Ta2Te (space group No. 129) was studied in r2SCAN meta-GGA, where its elastic shear modulus equals 21 GPa and its modulus of elasticity equals 56 GPa.
Within HSE06 hybrid DFT, ordered Sn0.5Ge0.5O2 (space group No. 109) is found to have a calculated direct band gap of 3.01 eV.
Sc2AsS (space group No. 166) was studied in DFT-LDA, where its ρ equals 4.57 g/cm3, its ΔE vs. competing phases equals 7 meV per atom and its total DOS at the Fermi energy equals 0.37 per eV per atom.
Within r2SCAN meta-GGA, a (01-15)-oriented HoSc2Fe9 surface (space group No. 166) is found to have an E_surf of 2.02 J m⁻².
Within r2SCAN+rVV10, Th2OsSi2 (space group No. 12) is found to have a ρ of 10.72 g/cm3, a ΔE vs. competing phases of 28 meV per atom, a cohesion energy of 6.91 eV atom⁻¹ and a total DOS at the Fermi energy of 0.44 per eV per atom.
FeN (space group No. 216) was studied in r2SCAN meta-GGA, where its V/N equals 10.9 Å3/atom. In the lab, FeN (F-43m) shows a volume of 9.99 Å³/atom (diffraction).
Within derived from HSE06, and from the study of doping limits (r2SCAN, against HSE06's band edges), Sr2VN3 (space group No. 15) is found to have a doping-limit window width of 2.98 eV.
Within r2SCAN+rVV10, PrInTe2 (space group No. 166) is found to have a ρ of 5.97 g/cm3, a ΔE vs. competing phases of 48 meV per atom and a total DOS at the Fermi energy of 0.02 per eV per atom.
Within G0W0 with spin-orbit coupling, TaSbO4 (space group Pbcn) is found to have a calculated band gap of 3.91 eV. Measurements on TaSbO4 (phase not stated) find a band gap of 3.7 eV (powder).
A v_N⁰ center in ZnTiN2 (space group No. 156) (N-rich) was studied in r2SCAN meta-GGA, where its formation enthalpy equals 1.68 eV.
Ca2PI (space group No. 166) was studied in HSE06 hybrid DFT, where its calculated direct band gap equals 2.68 eV and its calculated energy gap including spin-orbit interaction equals 2.31 eV.
Within r2SCAN meta-GGA, Y2Ge3 (space group No. 71) is found to have a formation energy from the elements of -0.81 eV atom⁻¹.
Within r2SCAN meta-GGA, PbYCuS3 (space group No. 62) is found to have a V/N of 21.8 Å3/atom.
A Mo_W center in Sn5W8O22 (space group No. 176) was studied in r2SCAN, against HSE06's band edges, where its donor ionization energy ΔE_D from the conduction band edge equals 2.19 eV, its acceptor level above the VBM equals 1.86 eV, its depth of the deepest CTL from the closest band edge equals 0.49 eV, its photon energy ħω_max at the maximum of the defect emission band equals 1.38 eV and its classical energy barrier to non-radiative capture at the defect equals 0.97 eV.
Within HSE06 hybrid DFT, Sc2SeS2 (space group No. 71) is found to have a calculated direct band gap of 2.59 eV, a calculated energy gap including spin-orbit interaction of 2.10 eV, a ρ of 3.39 g/cm3 and a ΔE vs. competing phases of 17 meV per atom.
Within r2SCAN meta-GGA, a (2 2 -1)-oriented LuMoO4 surface (space group No. 2) (remark: perhaps lowered by a distortion) is found to have an E_surf of 1.21 J m⁻².
Within r2SCAN meta-GGA, Gd3Pd2 (space group No. 55) is found to have an elastic shear modulus of 18 GPa and a modulus of elasticity of 51 GPa.
The (010) surface of GdMoO5 (space group P21/c) was studied in r2SCAN meta-GGA, where its E_surf equals 0.42 J m⁻².
Within r2SCAN meta-GGA, In2Se2S (space group No. 109) is found to have a formation energy from the elements of -0.66 eV atom⁻¹.
Sc2AlSi (space group No. 38) was studied in r2SCAN+rVV10, where its elastic shear modulus equals 60 GPa and its modulus of elasticity equals 147 GPa.
Within r2SCAN+U+rVV10, InCrTeO6 (space group No. 163) is found to have a net magnetization of 0.00 μ_B/atom.
Sc7ZrMo12O48 (space group No. 1) was studied in r2SCAN meta-GGA, where its formation energy from the elements equals -2.65 eV atom⁻¹.
Within r2SCAN meta-GGA, a (1 3 0)-oriented Nb4GaC2 surface (space group No. 63) is found to have an E_surf of 2.08 J m⁻².
Within r2SCANh, Zn11SnMo12O48 (space group No. 5) is found to have a calculated band gap of 1.04 eV.
Al2Ge2O7 (space group No. 15) was studied in r2SCAN meta-GGA, where its electron polaron level below the CBM equals 2.26 eV and its E_ST (electron) equals 0.06 eV.
Within r2SCAN+U+rVV10, NiMnSc2O6 (space group P21/c) is found to have a bulk elastic modulus of 208 GPa.
Al2TeS5 (space group P1) was studied in r2SCAN+rVV10, where its elastic shear modulus equals 10 GPa and its modulus of elasticity equals 27 GPa.
rhombohedral LaWN3 was studied in r2SCAN meta-GGA, where its bulk elastic modulus equals 182 GPa.
MgAlH5 (space group No. 20) was studied in HSE06 hybrid DFT, where its net magnetization equals 0.00 μ_B/atom.
Within r2SCAN+rVV10, SrSn3Se4 (space group R-3m) is found to have a formation energy from the elements of -0.90 eV atom⁻¹.
a (10-11)-oriented BaSr2In6O12 surface (space group No. 174) was studied in r2SCAN meta-GGA, where its E_surf equals 1.30 J m⁻².
Within r2SCAN meta-GGA, Ag2ZnSiS4 (space group No. 7) is found to have a ρ of 4.36 g/cm3, a ΔE vs. competing phases of -15 meV per atom and a cohesion energy of 3.58 eV atom⁻¹. As measured, it has a density of 4.366 g/cm³ (monoclinic, calculated from X-ray cell).